First-principles data

In experiments on LiIn (Fd-3m), the C11 is 56 GPa and the C12 is 41.69 GPa (single crystal, 293 K, ultrasonic). revPBE+D3 predicts that B32 LiIn has an isotropic shear modulus of 15.1 GPa, an isotropic Young's modulus of 40.4 GPa, an isotropic Poisson's ratio of 0.340, an elastic constant C11 of 46.3 GPa, an elastic constant C12 of 39.9 GPa and an elastic constant C13 of 39.9 GPa.
r2SCAN gives ZnWO4 (space group P2/c) an isotropic shear modulus of 56.3 GPa, an isotropic Young's modulus of 151 GPa, an isotropic Poisson's ratio of 0.344, an elastic constant C11 of 240 GPa, an elastic constant C12 of 114 GPa and an elastic constant C13 of 126 GPa.
optB86b-vdW gives monoclinic CsH₂PO₄ (space group P2₁/m) an isotropic shear modulus of 11.6 GPa, an isotropic Young's modulus of 30.3 GPa, an isotropic Poisson's ratio of 0.302, an elastic constant C11 of 86.5 GPa, an elastic constant C12 of 14.6 GPa and an elastic constant C13 of 10.8 GPa.
When Ti2AlC (P63/mmc) is measured, the shear modulus is 118 GPa, the Young's modulus is 277 GPa (MAX phase) and the Poisson's ratio is 0.19 (polycrystal, ultrasonic speeds of sound). HSE06+D3 predicts that Ti₂AlC MAX phase (space group P6₃/mmc) has an isotropic shear modulus of 145 GPa, an isotropic Young's modulus of 338 GPa, an isotropic Poisson's ratio of 0.165, an elastic constant C11 of 373 GPa, an elastic constant C12 of 74.4 GPa and an elastic constant C13 of 69.9 GPa.
In the lab, MnAl2O4 (Fd-3m) shows a shear modulus of 88.7 GPa (single crystal, Brillouin scattering), a C11 of 271.3 GPa (single crystal, Brillouin scattering) and a C12 of 164.8 GPa (single crystal, Brillouin scattering). r²SCAN+U gives galaxite (MnAl₂O₄) an isotropic shear modulus of 84.4 GPa, an isotropic Young's modulus of 222 GPa, an isotropic Poisson's ratio of 0.314, an elastic constant C11 of 273 GPa, an elastic constant C12 of 162 GPa and an elastic constant C13 of 162 GPa.
BLYP gives Li2GeO3 (space group Cmc21) an isotropic shear modulus of 42.7 GPa, an isotropic Young's modulus of 105 GPa, an isotropic Poisson's ratio of 0.228, an elastic constant C11 of 122 GPa, an elastic constant C12 of 34.7 GPa and an elastic constant C13 of 36.2 GPa.
Measurements on CrN (Fm-3m) find a Young's modulus of 400 GPa (298 K). Measurements on CrN (Fm-3m) find a Poisson's ratio of 0.22 (film). BEEF-vdW predicts that rock-salt CrN has an isotropic shear modulus of 156 GPa, an isotropic Young's modulus of 383 GPa and an isotropic Poisson's ratio of 0.225.
When Ge3N4 (Fd-3m) is measured, the shear modulus is 188 GPa (laser ultrasonics). SCAN gives spinel Ge₃N₄ an isotropic shear modulus of 182 GPa, an isotropic Young's modulus of 435 GPa, an isotropic Poisson's ratio of 0.199, an elastic constant C11 of 399 GPa, an elastic constant C12 of 162 GPa and an elastic constant C13 of 162 GPa.
Experimentally, Pd (Fm-3m) has a shear modulus of 43 GPa (polycrystal, coarse-grained, fully dense), a Young's modulus of 112 GPa, a Poisson's ratio of 0.39 (296 K, annealed), a C11 of 227 GPa (single crystal) and a C12 of 176 GPa (cubic, single crystal). vdW-DF2 predicts that fcc Pd has an isotropic shear modulus of 31.0 GPa, an isotropic Young's modulus of 85.5 GPa, an isotropic Poisson's ratio of 0.379, an elastic constant C11 of 143 GPa, an elastic constant C12 of 106 GPa and an elastic constant C13 of 106 GPa.
optB88-vdW predicts that tetragonal Ba1 Mn2 P2 (space group I4/mmm) has an isotropic shear modulus of 39.1 GPa, an isotropic Young's modulus of 95.4 GPa, an isotropic Poisson's ratio of 0.221, an elastic constant C11 of 119 GPa, an elastic constant C12 of 24.7 GPa and an elastic constant C13 of 34.2 GPa.
PBEsol predicts that NaCl-type BaS has an isotropic shear modulus of 26.0 GPa, an isotropic Young's modulus of 65.7 GPa, an isotropic Poisson's ratio of 0.265, an elastic constant C11 of 104 GPa, an elastic constant C12 of 17.7 GPa and an elastic constant C13 of 17.7 GPa.
As measured, Nb4AlC3 (P63/mmc) has a shear modulus of 127 GPa (413 MAX phase), a Young's modulus of 306 GPa and a Poisson's ratio of 0.2 (413 MAX phase). vdW-DF2 predicts that Nb₄AlC₃ MAX phase has an isotropic shear modulus of 127 GPa, an isotropic Young's modulus of 312 GPa, an isotropic Poisson's ratio of 0.225, an elastic constant C11 of 366 GPa, an elastic constant C12 of 107 GPa and an elastic constant C13 of 115 GPa.
Experimentally, HgSe (F-43m) has a shear modulus of 14.8 GPa (isotropic average of measured elastic constants), a Poisson's ratio of 0.361 (isotropic average of measured elastic constants), a C11 of 62.2 GPa (ultrasonic wave velocities) and a C12 of 43.1 GPa (at 300 K, by pulse-echo sound-velocity measurements). LAK gives tiemannite (HgSe) an isotropic shear modulus of 13.5 GPa, an isotropic Young's modulus of 36.6 GPa, an isotropic Poisson's ratio of 0.359, an elastic constant C11 of 52.9 GPa, an elastic constant C12 of 38.6 GPa and an elastic constant C13 of 38.6 GPa.
When NiFe2O4 (Fd-3m) is measured, the shear modulus is 73.4 GPa (polycrystal, 298 K), the Young's modulus is 180 GPa and the Poisson's ratio is 0.327 (polycrystal, 298 K). BLYP gives inverse spinel NiFe₂O₄ (space group Imma) an isotropic shear modulus of 62.3 GPa, an isotropic Young's modulus of 166 GPa and an isotropic Poisson's ratio of 0.329.
Measurements on ZrFe2 (Fd-3m) find a shear modulus of 75.6 GPa (longitudinal and transverse sound velocities), a Young's modulus of 186 GPa (polycrystal, sound velocities) and a Poisson's ratio of 0.26 (polycrystal, derived from the sound-velocity E and G of Okada et al.). rVV10 gives C15 ZrFe₂ an isotropic shear modulus of 68.1 GPa, an isotropic Young's modulus of 178 GPa, an isotropic Poisson's ratio of 0.310, an elastic constant C11 of 225 GPa, an elastic constant C12 of 122 GPa and an elastic constant C13 of 122 GPa.
r²SCAN0 predicts that chalcopyrite CdSiP₂ has an isotropic shear modulus of 45.5 GPa, an isotropic Young's modulus of 117 GPa, an isotropic Poisson's ratio of 0.281, an elastic constant C11 of 136 GPa, an elastic constant C12 of 62.3 GPa and an elastic constant C13 of 71.1 GPa.
In the lab, CdTe (F-43m) shows a shear modulus of 14 GPa (polycrystal, 298 K), a Young's modulus of 38 GPa (polycrystal, 298 K), a Poisson's ratio of 0.4, a C11 of 55.7 GPa (zincblende, 77 K) and a C12 of 36.9 GPa (300 K). PBE+D3 gives zinc-blende CdTe (space group F-43m) an isotropic shear modulus of 12.6 GPa, an isotropic Young's modulus of 34.2 GPa, an isotropic Poisson's ratio of 0.357, an elastic constant C11 of 49.8 GPa, an elastic constant C12 of 35.1 GPa and an elastic constant C13 of 35.1 GPa.
B3LYP gives scheelite-type BaWO4 (space group I41/a) an isotropic shear modulus of 25.1 GPa, an isotropic Young's modulus of 65.5 GPa, an isotropic Poisson's ratio of 0.306, an elastic constant C11 of 90.9 GPa, an elastic constant C12 of 47.0 GPa and an elastic constant C13 of 38.7 GPa.
When CaFeSi2O6 (C2/c) is measured, the shear modulus is 61.8 GPa (Brillouin scattering). optB86b-vdW gives clinopyroxene CaFeSi₂O₆ an isotropic shear modulus of 58.9 GPa, an isotropic Young's modulus of 152 GPa, an isotropic Poisson's ratio of 0.293, an elastic constant C11 of 233 GPa, an elastic constant C12 of 94.4 GPa and an elastic constant C13 of 71.6 GPa.
optB88-vdW gives Tl2SeO4 (space group Pnma) an isotropic shear modulus of 7.57 GPa, an isotropic Young's modulus of 20.9 GPa, an isotropic Poisson's ratio of 0.381, an elastic constant C11 of 49.6 GPa, an elastic constant C12 of 24.3 GPa and an elastic constant C13 of 18.7 GPa.
HSEsol gives alpha-PbAlO(BO₃) an isotropic shear modulus of 54.8 GPa, an isotropic Young's modulus of 136 GPa, an isotropic Poisson's ratio of 0.245, an elastic constant C11 of 89.4 GPa, an elastic constant C12 of 39.5 GPa and an elastic constant C13 of 86.5 GPa.
When InN (P63mc) is measured, the C12 is 104 GPa (wurtzite, 300 K). When InN (P63mc) is measured, the C11 is 225 GPa (film, grazing-incidence inelastic x-ray scattering) and the C13 is 108 GPa (film, grazing-incidence inelastic x-ray scattering). HSEsol gives hexagonal InN an isotropic shear modulus of 62.3 GPa, an isotropic Young's modulus of 165 GPa, an isotropic Poisson's ratio of 0.321, an elastic constant C11 of 245 GPa, an elastic constant C12 of 121 GPa and an elastic constant C13 of 100 GPa.
As measured, Ta2AlC (P63/mmc) has a shear modulus of 121 GPa (211 MAX phase), a Young's modulus of 292 GPa (211 MAX phase) and a Poisson's ratio of 0.2 (211 MAX phase). r²SCAN+rVV10 predicts that Ta₂AlC MAX phase (space group P6₃/mmc) has an isotropic shear modulus of 131 GPa, an isotropic Young's modulus of 326 GPa, an isotropic Poisson's ratio of 0.243, an elastic constant C11 of 364 GPa, an elastic constant C12 of 137 GPa and an elastic constant C13 of 137 GPa.
In experiments on Sr(NO3)2 (Pa-3), the shear modulus is 11.5 GPa (293 K, Hill average of single-crystal elastic constants), the Young's modulus is 36 GPa (298 K, Hill average of single-crystal elastic constants), the Poisson's ratio is 0.347 (293 K, Hill average of single-crystal elastic constants), the C11 is 42.55 GPa (293 K, ultrasonic) and the C12 is 29.2 GPa (at 293 K). revPBE predicts that Sr(NO3)2 (space group Pa-3) has an isotropic shear modulus of 7.04 GPa, an isotropic Young's modulus of 18.7 GPa, an isotropic Poisson's ratio of 0.330, an elastic constant C11 of 25.6 GPa, an elastic constant C12 of 14.7 GPa and an elastic constant C13 of 14.7 GPa.
When Cu3Au (Pm-3m) is measured, the C11 is 190.7 GPa (single crystal) and the C12 is 138.3 GPa (single crystal). When Cu3Au (fcc, Fm-3m) is measured, the Young's modulus is 114.74 GPa (polycrystal). r²SCAN+D3 predicts that L12 Cu₃Au (space group Pm-3m) has an isotropic shear modulus of 57.1 GPa, an isotropic Young's modulus of 154 GPa, an isotropic Poisson's ratio of 0.352, an elastic constant C11 of 217 GPa, an elastic constant C12 of 152 GPa and an elastic constant C13 of 152 GPa.
In the lab, AgBr (Fm-3m) shows a shear modulus of 8.8 GPa, a Young's modulus of 25.3 GPa, a Poisson's ratio of 0.401 (isotropic-solid value), a C11 of 56.3 GPa (rock-salt, single crystal, 300 K) and a C12 of 33 GPa (single crystal, 293 K, ultrasonic). PBE0 gives rock-salt AgBr (space group Fm-3m) an isotropic shear modulus of 9.51 GPa, an isotropic Young's modulus of 26.4 GPa, an isotropic Poisson's ratio of 0.388, an elastic constant C11 of 55.1 GPa, an elastic constant C12 of 31.6 GPa and an elastic constant C13 of 31.6 GPa.
HSEsol predicts that α-Sr₃(PO₄)₂ (space group R-3m) has an isotropic shear modulus of 50.9 GPa, an isotropic Young's modulus of 131 GPa, an isotropic Poisson's ratio of 0.283, an elastic constant C11 of 163 GPa, an elastic constant C12 of 67.9 GPa and an elastic constant C13 of 58.3 GPa.
Experimentally, GaAs (F-43m) has a shear modulus of 48.8 GPa (zincblende, isotropic polycrystal average), a Young's modulus of 124 GPa, a Poisson's ratio of 0.24, a C11 of 122.1 GPa (zincblende) and a C12 of 53.84 GPa (single crystal, 298 K). HSE06+D3 predicts that zinc-blende GaAs has an isotropic shear modulus of 49.8 GPa, an isotropic Young's modulus of 124 GPa, an isotropic Poisson's ratio of 0.241, an elastic constant C11 of 125 GPa, an elastic constant C12 of 57.0 GPa and an elastic constant C13 of 57.0 GPa.
When NiAl (Pm-3m) is measured, the shear modulus is 71.5 GPa (B2, 298 K), the Young's modulus is 188 GPa (B2, polycrystal, 298 K, stoichiometric), the Poisson's ratio is 0.313 (polycrystal, 295 K), the C11 is 204.6 GPa (single crystal) and the C12 is 143 GPa (B2, single crystal, 298 K). vdW-DF3-opt2 gives B2 NiAl (space group Pm-3m) an isotropic shear modulus of 74.2 GPa, an isotropic Young's modulus of 194 GPa, an isotropic Poisson's ratio of 0.306, an elastic constant C11 of 216 GPa, an elastic constant C12 of 142 GPa and an elastic constant C13 of 142 GPa.
MS2 gives α-AgGaO2 (space group R-3m) an isotropic shear modulus of 49.3 GPa, an isotropic Young's modulus of 134 GPa, an isotropic Poisson's ratio of 0.357, an elastic constant C11 of 250 GPa, an elastic constant C12 of 88.7 GPa and an elastic constant C13 of 81.3 GPa.
Experiment gives KZnF3 (Pm-3m) a shear modulus of 39.2 GPa (perovskite, 295 K, Hill average of measured single-crystal constants, ultrasonic pulse), a Poisson's ratio of 0.289 (cubic perovskite, 295 K, Hill average of measured single-crystal elastic constants, ultrasonic pulse), a C11 of 134.5 GPa and a C12 of 52.7 GPa. r²SCAN+D3 predicts that perovskite KZnF₃ has an isotropic shear modulus of 41.1 GPa, an isotropic Young's modulus of 107 GPa, an isotropic Poisson's ratio of 0.296, an elastic constant C11 of 150 GPa, an elastic constant C12 of 55.5 GPa and an elastic constant C13 of 55.5 GPa.
As measured, Zr (P63/mmc) has a shear modulus of 36.8 GPa, a Young's modulus of 94.5 GPa, a Poisson's ratio of 0.33 (hcp, polycrystal, 97.6% purity, textured), a C11 of 143.5 GPa (α, single crystal), a C12 of 72.8 GPa (hcp, single crystal, 298 K) and a C13 of 64.8 GPa (α, single crystal, 73 K). rev-vdW-DF2 predicts that alpha-Zr (space group P6₃/mmc) has an isotropic shear modulus of 32.6 GPa, an isotropic Young's modulus of 88.1 GPa, an isotropic Poisson's ratio of 0.350, an elastic constant C11 of 147 GPa, an elastic constant C12 of 67.8 GPa and an elastic constant C13 of 70.7 GPa.